Task: estimate the PBEsol result for Al6IrCa (P4/mmm).
Answer: near-Fermi-level density of states (DOS, window half-width ≈ 0.4 eV) 0.369 states/eV per atom

Task: estimate the BEEF-vdW result for Zr6B2CS3 (C2/m).
Answer: near-Fermi-level density of states (DOS, window half-width ≈ 0.4 eV) 0.346 states/eV per atom

Q: What does r2SCAN give for Cu substituting for Co (next to 5 Co, 2 Nb and 6 Ti) in Ti5NbCo6 (C2/m) (1 in 12)?
A: The near-Fermi-level density of states (DOS, window half-width ≈ 0.4 eV) is 0.854 states/eV per atom.

Task: estimate the r2SCAN result for Pt3Cu2Al10 (C2/m) (remark: doubtful).
Answer: near-Fermi-level density of states (DOS, window half-width ≈ 0.4 eV) 0.345 states/eV per atom

Task: estimate the r2SCAN result for USAs (P4/nmm).
Answer: near-Fermi-level density of states (DOS, window half-width ≈ 0.4 eV) 0.768 states/eV per atom, spin polarization near EF 78.25 % and largest local spin magnetic moment μ_spin 2.384 Bohr magnetons
In experiments on it, the ordered moment is 1.24 μB (for U, 4 K, neutron powder diffraction).

Task: estimate the r2SCAN+SOC result for Sb_Ta in PdTa (P4/nmm) (sublattice concentration 1/16).
Answer: near-Fermi-level density of states (DOS, window half-width ≈ 0.4 eV) 0.502 states/eV per atom

Task: estimate the vdW-DF2 result for Se_Te in AgTeF6 (P-31c) (sublattice concentration 1/4).
Answer: near-Fermi-level density of states (DOS, window half-width ≈ 0.4 eV) 0.196 states/eV per atom

Q: What does PBEsol give for Sr substituting for La (15-fold site) in La3Cu (Pnma) (1 in 24)?
A: The near-Fermi-level density of states (DOS, window half-width ≈ 0.4 eV) is 1.309 states/eV per atom.

Q: What does PBEsol give for Mo4W2Ta (I4mm)?
A: The near-Fermi-level density of states (DOS, window half-width ≈ 0.4 eV) is 0.478 states/eV per atom.

Q: What does SG4 give for P substituting for Te (site 1 of 2) in Hf2Se3Te (P3m1) (1 in 8)?
A: The near-Fermi-level density of states (DOS, window half-width ≈ 0.4 eV) is 0.186 states/eV per atom.

Task: estimate the PBEsol result for neutral Sc_Au in Ga3AuSc2 (P3m1) (supercell of 36 atoms).
Answer: near-Fermi-level density of states (DOS, window half-width ≈ 0.4 eV) 0.440 states/eV per atom

Q: What does vdW-DF-cx give for neutral Co_Al (12-fold site) in Al5CoHf (P4/mmm) (supercell of 28 atoms)?
A: The near-Fermi-level density of states (DOS, window half-width ≈ 0.4 eV) is 0.350 states/eV per atom.